DFT results

Calculations on SnGe2Si3N8 (Pm) (at 5 GPa) with DFT-PBEsol (remark: without LO-TO splitting) yield a highest zone-center phonon of 1006 cm-1. Calculations on InScO3 (P6_3/mmc) with DFT-PBE (remark: without LO-TO splitting) yield a highest zone-center phonon of 612 cm-1. With DFT-PBEsol, we obtain for Ti2ZrHfS8 (P422) (remark: without LO-TO splitting) a highest zone-center phonon of 392 cm-1. Calculations on a sheet of hafnium disulfide (HfS2) with DFT-PBE (remark: without LO-TO splitting) yield a highest zone-center phonon of 316 cm-1. Calculations on In3AgAu (C2) with MACE-MPA-0 (machine-learned potential) (remark: without LO-TO splitting) yield a highest zone-center phonon of 141 cm-1. With DFT-PBE, we obtain for MgZnO2 (R3m) (+3% biaxial strain in the (0001) plane) (remark: without LO-TO splitting) a highest zone-center phonon of 511 cm-1. Calculations on ZnHgSTe (P3m1) (4.5 GPa) with DFT-PBEsol (remark: without LO-TO splitting) yield a highest zone-center phonon of 288 cm-1. With DFT-PBE, we obtain for Zn2STe (P3m1) (remark: without LO-TO splitting) a highest zone-center phonon of 280 cm-1. With EAM (force field), we obtain for L10 PdFe (P4/mmm) (remark: without LO-TO splitting) a highest zone-center phonon of 243 cm-1. Calculations on BiPdRhLi (F-43m) with PET-OMAD-S (machine-learned potential) (remark: without LO-TO splitting) yield a highest zone-center phonon of 338 cm-1. With DFT (LDA), we obtain for CuBiSeO (P4/nmm) (remark: without LO-TO splitting) a highest zone-center phonon of 431 cm-1. Calculations on Ag5LaBa2Se6 (C2/m) with MACE-MPA-0 (machine-learned potential) (remark: without LO-TO splitting) yield a highest zone-center phonon of 216 cm-1. Calculations on Zn2Cd2Se3Te (Pmm2) (sheared by +3.6% between the [001] and [010] axes) with PET-MAD-S 1.6 (machine-learned potential) (remark: without LO-TO splitting) yield a highest zone-center phonon of 208 cm-1. With DFT-PBE, we obtain for Si2CGe (P-4m2) (remark: without LO-TO splitting) a highest zone-center phonon of 609 cm-1. Calculations on AgZr3 (Pm-3m) (under biaxial strain of -1.5% in the (001) plane, other dimensions fixed) with DFT-PBEsol (remark: without LO-TO splitting) yield a highest zone-center phonon of 208 cm-1. With PET-OMAD-S (machine-learned potential), we obtain for NbTaGe2Si2 (Cm) (remark: without LO-TO splitting) a highest zone-center phonon of 307 cm-1. With DFT-PBE, we obtain for Zr2TiHfO8 (I-42m) (remark: without LO-TO splitting) a highest zone-center phonon of 724 cm-1. With GFN1-xTB (tight binding), we obtain for rock-salt titanium nitride (-0.75% uniaxial strain parallel to [110]) (remark: without LO-TO splitting) a highest zone-center phonon of 296 cm-1. Experiment gives WSSe (Janus 2H-type monolayer, P3m1) a highest zone-centre phonon of 423 cm⁻¹ (monolayer, 10 K, Raman). Calculations on WSSe (Pm) with r2SCAN+D3(BJ)-ATM (remark: without LO-TO splitting) yield a highest zone-center phonon of 425 cm-1. When GaInP2 (alloy, F-43m) is measured, the highest zone-centre phonon is 372 cm⁻¹ (infrared transmission). With PET-OMat-S+D3(BJ) (machine-learned potential), we obtain for GaInP2 (P3m1) (remark: without LO-TO splitting) a highest zone-center phonon of 366 cm-1. Calculations on Ge5As3 (Pm-3m) with PET-OMAD-S (machine-learned potential) (remark: without LO-TO splitting) yield a highest zone-center phonon of 163 cm-1. In experiments on Ga (Cmce), the highest zone-centre phonon is 246 cm⁻¹ (Raman scattering). Calculations on Ga (Cmce) with SevenNet-0 (machine-learned potential) (remark: doubtful: it relaxed to a cell whose proportions differ from the given one's by over 8%; without LO-TO splitting) yield a highest zone-center phonon of 183 cm-1. Calculations on GaAl2AsSb2 (Imm2) with DFT (r2SCAN) (remark: without LO-TO splitting) yield a highest zone-center phonon of 351 cm-1. With RPBE, we obtain for YInN2 (P4/mmm) (remark: without LO-TO splitting) a highest zone-center phonon of 439 cm-1.